Calculated properties

When Pb2GeSe3 (C2/m) is calculated with PET-OMAD-S (machine-learned potential), the average volume per atom is 26.1 Å^3/atom.
We ran DFT-r2SCAN on ordered ZrTe1.5Se0.5 (Cm) and found that its average volume per atom is 26.0 Å^3/atom.
We ran r²SCANh on FrKScAgCl6 (F-43m) and found that its average volume per atom is 28.3 Å^3/atom.
When In2AlGa3Se6 (Cm) is calculated with HSE06+D3, the average volume per atom is 26.9 Å^3/atom.
We ran DFT (LDA) on CaAgSb (Pnma) and found that its average volume per atom is 23.1 Å^3/atom. In experiments on CaAgSb (Pnma), the volume is 24.75 Å³/atom (diffraction).
When cesium hydride (P6_3/mmc) is calculated with DFT-r2SCAN, the average volume per atom is 31.5 Å^3/atom. Experiment gives CsH (Fm-3m) a volume of 32.40 Å³/atom (diffraction).
When TaPt2 (Immm) is calculated with DFT-r2SCAN, the average volume per atom is 15.8 Å^3/atom. When TaPt2 (Cmcm) is measured, the volume is 15.90 Å³/atom (diffraction).
We ran DFT-PBEsol on Ni2CuAl4 (R-3m) and found that its average volume per atom is 13.3 Å^3/atom.
We ran LAK on L21 Co2FeGe and found that its average volume per atom is 12.1 Å^3/atom.
When Hf3Co2Au3 (P-62m) is calculated with DFT-r2SCAN, the average volume per atom is 16.8 Å^3/atom.
We ran DFT-r2SCAN on Sc2In2Al3N7 (Cm) and found that its average volume per atom is 10.6 Å^3/atom.
We ran DFT-r2SCAN on CdHg3Se2S2 (Cmm2) and found that its average volume per atom is 27.7 Å^3/atom.